Computed values

Within PET-OMat-S (machine-learned potential), Fe2Co2PtNi in Amm2 is found to have a heat of formation of -0.07 eV/atom. Neutral $\mathrm{V_{Ta}}$ (site 2 of 2) in MnTa$_4$S$_8$ in P6$_3$/mmc, hexagonal (26-atom supercell, elemental reference states) was studied in WC (remark: doubtful: it includes the strain energy of another functional's geometry), where its E$_f$ equals 5.13 eV. Experiment gives AlSb (F-43m) a volume of 28.86 Å³/atom (diffraction). Within MACE-MPA-0 (machine-learned potential), zinc-blende aluminium antimonide is found to have a cell volume per atom of 29.9 A^3/atom. Within HSE06@PBE, the (010) surface of GaAlS3 in C2/m (7.2 Å film) is found to have a calculated E$_g$ of 2.11 eV. Within PBEsol, neutral $\mathrm{C_{Si}}$ in C$_4$Si in R$\bar{3}$m, rhombohedral (70-atom simulation cell, C-rich chemical potentials) is found to have an E$_f$ of 1.70 eV. Ti3GeO8 in P3m1 was studied in HSE06 (remark: doubtful: it includes the strain energy of another functional's geometry), where its mixing energy relative to TiO$_2$ and GeO$_2$ in the P63/mmc structure equals -25.63 meV/atom. Sn substituting for Sb in Zr5SiSb3 in P63/mcm (8.33% Sn) was studied in LDA, where its lattice parameter a equals 8.512 angstrom, its c equals 5.748 angstrom, its doped-site bond distance d$_{avg}$, averaged over the 13 nearest neighbours equals 3.156 angstrom and its lattice volume change on a per-atom basis equals 0.091 %. The (11-20) surface of InBNP in R3m (10.2 Å film) was studied in PBEsol, where its ionisation energy equals 4.76 eV. Pb substituting for Bi in Bi2Si3O9 in P63/m (1 in 4) was studied in rSCAN (remark: doubtful), where its cell spin magnetic moment equals 1 Bohr magnetons. Within PET-OMAD-S (machine-learned potential), Cu$_2$AgPt (110) in Pmm2, orthorhombic (film thickness 6.6 Å) is found to have a surface formation energy of 1.40 J/m². NiCoFe$_2$ (110) in P4/mmm, tetragonal (film thickness 6.8 Å) was studied in LDA, where its surface formation energy equals 3.17 J/m². Within PBEsol, $\mathrm{Ag_{Pt}}$ in Al$_4$CuPt in I422, tetragonal (substituted fraction x = 1/4) is found to have a DOS near E$_F$ (about ±0.4 eV) of 0.360 states/eV per atom. When CaSi2 (R-3m) is measured, the formation enthalpy is -113 kJ/mol, or -0.392 eV per atom (give or take 0.017, at 298 K, from vapour pressures by Knudsen effusion). Within PET-OMat-S (machine-learned potential), 6R-CaSi2 in R-3m is found to have a heat of formation of -0.37 eV/atom. Within HSEsol, a two-dimensional (2D) nanosheet of NiO3P in C2/m (1 ML) (remark: not the ground state) is found to have an electron affinity of 4.79 eV. Within PBEsol, the (100) surface of HfO$_2$ (hafnium dioxide) in P4$_2$/nmc, tetragonal (film thickness 8.9 Å) is found to have an ionisation energy of 5.14 eV. B1 indium(III) nitride (110) (film thickness 9.8 Å) was studied in PBEsol, where its WF equals 4.49 eV. Hf$_2$SnSiO$_8$ in Pmmm, orthorhombic was studied in r2SCAN, where its incompressibility equals 240 GPa. A sheet of NbSnS4 in C2/m (2 layers) was studied in PBE+D3(BJ), where its cleaving energy equals 0.43 J/m². Within PBEsol, the (110) surface of half-Heusler LuNiSb in F-43m (10.9 Å film) is found to have a mean nearest-neighbour distance of 2.609 angstrom, a distance between the top and bottom atomic planes of the slab of 8.935 angstrom and a shortest interatomic distance of 2.523 angstrom. Within PBE, a neutral Cu vacancy in SnCuPF in P4/mmm (32-atom cell) is found to have a DOS near E$_F$ (about ±0.4 eV) of 0.173 states/eV per atom. Within PBE+SOC, a (110)-cut slab of NiBe (ca. 11 Å thick, outermost beryllium exchanged for zinc) is found to have a WF of 3.87 eV. Neutral $\mathrm{Sc_{i}}$ in Al$_2$InScN$_4$ in Pm, monoclinic (supercell of 32 atoms) was studied in PBE, where its maximum host-atom displacement equals 0.866 angstrom. Al$_3$Cu$_3$Ru$_4$ (100) in C2/m, monoclinic (film thickness 7.3 Å) was studied in PBEsol (remark: doubtful: the cells may differ in a second way, such as a distortion that only some of them made, so their differences needn't come from the stated change), where its DOS near E$_F$ (about ±0.2 eV) equals 0.853 states/eV per atom. A (100)-cut slab of GeSiN$_2$O (thickness: approx. 10 Å, indexing: ordered cell, substitution: As for outermost N) was studied in PBE, where its ionisation energy equals 5.28 eV.